Calculated properties

TiFeSb, (110) film, about 8 Å thick, with Zn for the outermost Ti / DFT-LDA / computed band gap 0.00 eV
(101)-oriented ZrO2 surface (space group P42/nmc, no. 137), 11.8 Å film / HSE06@PBE / computed band gap 5.72 eV [lab value: bulk ZrO2 (tetragonal, P42/nmc): band gap 5.8 eV]
(11-20)-oriented Sn2PbSeTe2 surface (space group P3m1, no. 156), 8.8 Å film / GGA-PBE / computed band gap 0.70 eV
ScGaO3 (space group Pnma), (001) surface, 7.5 Å film / GGA-PBEsol / computed band gap 2.87 eV
HfZrAl6 (space group I4mm) / GGA-PBEsol / computed band gap 0.00 eV
(100)-oriented ordered TiSe0.5S0.5 surface (space group Imm2, no. 44), 10.0 Å film / r2SCAN meta-GGA / computed band gap 0.00 eV
(10-10)-oriented NaSnSb surface (space group P63mc, no. 186), 7.5 Å film / HSE06 hybrid DFT / computed band gap 0.00 eV
Mg5CdO6 (space group C2/m, no. 12) / rSCAN / computed band gap 3.43 eV
orthorhombic V2O5 (space group Pmmn, no. 59), two-dimensional structure, 1 layer / PBE+D3(BJ) / computed band gap 2.09 eV [lab value: bulk V2O5 (Pmmn): band gap 2.23 eV]
(11-20)-oriented NbMoN2 surface (space group P-6m2, no. 187), 8.9 Å film / DFT-LDA / computed band gap 0.00 eV
Mg3Au, (0001) film, about 8 Å thick, with Mn for the outermost Mg / GGA-PBE / computed band gap 0.00 eV
Mg2SO (space group P4/mmm, no. 123) / HSEsol / computed band gap 4.46 eV
Y3InO6 (space group Pc, no. 7) / GGA-PBEsol / computed band gap 3.61 eV [lab value: Y1.5In0.5O3 (alloy, Ia-3): band gap 4.7 eV (film, UV-vis transmission)]
(110)-oriented chalcopyrite ZnSiAs2 surface, 4.0 Å film / HSE03 / computed band gap 1.64 eV [lab value: bulk ZnSiAs2 (chalcopyrite, I-42d): band gap 1.7 eV (300 K, direct)]
rucklidgeite (PbBi2Te4) (space group R-3m, no. 166) / HSE06 hybrid DFT / computed band gap 0.97 eV [lab value: band gap 0.23 eV (an indirect gap, at 17 K, by angle-resolved photoemission, on a single crystal)]
GaSb, thin (10-10)-oriented layer, about 11 Å thick, with As for the outermost Sb / HSE06@PBE / computed band gap 1.11 eV
(11-20)-oriented GaAl2Sb3 surface (space group P3m1, no. 156), 8.7 Å film / DFT-LDA / computed band gap 0.73 eV
(11-20)-oriented ordered Mg0.5Cd0.25Zn0.25O surface (space group R3m, no. 160), 6.2 Å film / PBE+D3(BJ) / computed band gap 1.23 eV
LiGaSe2 (space group Cm, no. 8) / HSEsol / computed band gap 0.82 eV [lab value: LiGaSe2 (Pna21): band gap 3.13 eV (295 K, optical transmittance)]
ordered MoS0.5Se1.5 (space group P2/m, no. 10), two-dimensional structure, 3 layers / vdW-DF-cx / computed band gap 0.83 eV
(10-11)-oriented BaCd2Sb2 surface (space group P-3m1, no. 164), 7.5 Å film / GGA-PBE / computed band gap 0.67 eV
(010)-oriented TiPdSi2 surface (space group Pmn21, no. 31), 5.7 Å film / GGA-PBE / computed band gap 0.00 eV
LiNiP, thin (100)-oriented layer, about 8 Å thick (on the ordered crystal's own axes), with Cd for the outermost Li / GGA-PBE / computed band gap 0.00 eV
(11-20)-oriented NiAl3 surface (space group R-3m, no. 166), 5.6 Å film / GGA-PBEsol / computed band gap 0.00 eV [lab value: bulk NiAl3 (Pnma): band gap 0 eV (metallic, no gap)]
NaLiGe4N6 (space group Cm) / PBEsol0 / computed band gap 4.70 eV
NiB (space group Cmcm), (100) surface, 4.3 Å film / GGA-PBE / computed band gap 0.00 eV [lab value: bulk NiB (Cmcm): band gap 0 eV (metallic, no gap)]
LaSO (space group Cmce), (110) surface, 5.4 Å film / PBE0@PBE / computed band gap 4.07 eV [lab value: LaSO (Cmce): optical gap 2.56 eV (the onset of absorption within the sulphur pairs, at an unstated temperature, by diffuse reflectance, on a powder)]
(110)-oriented zinc-blende Si0.5Ge0.5 surface, 11.9 Å film, hydrogen-capped / r2SCAN meta-GGA / computed band gap 1.26 eV [lab value: Si0.5Ge0.5 (alloy, amorphous): optical gap 1.45 eV (film, hydrogenated a-Si,Ge:H, about 50 at.% Ge, glow discharge, Tauc plot)]
(11-20)-oriented AlBN2 surface (space group P3m1, no. 156), 5.7 Å film / PBEsol+D3(BJ) / computed band gap 2.34 eV
Cu2ZnTiSe4 (space group C2, no. 5) / RPBE / computed band gap 0.59 eV
ordered InSe0.5S0.5 (space group Cm, no. 8), two-dimensional structure, 2 layers / HSE06@PBE / computed band gap 1.87 eV
bronze-phase TiO2 / HSEsol / computed band gap 4.36 eV [lab value: band gap 3.0 eV (TiO2 (B), n-type)]